Calculated properties

compound; symmetry; system; experiment; functional; theoretical Eg [eV]
Y2LaC3O9F3; Amm2; -; -; hybrid DFT (HSE06); 6.58
YRbS2; R-3m; on the lattice of CsYS2; YRbS2 (R-3m): band gap = 4.04 eV (doped, band edge in photoluminescence excitation); DFT (r2SCAN); 2.73
CuKCs4O2Te; P4/mmm; on the lattice of Cs4KCuO2Se; -; MS0; 1.34
MgCd2S3; Immm; +1.5% shear strain between [010] and [001]; -; DFT (PBEsol); 0.57